Benchmark for C5H8ClN3 (C2/m)

Volume: calculated: r2SCAN+rVV10 9.39 Å³/atom | measured: 9.72 Å³/atom (100 K, diffraction)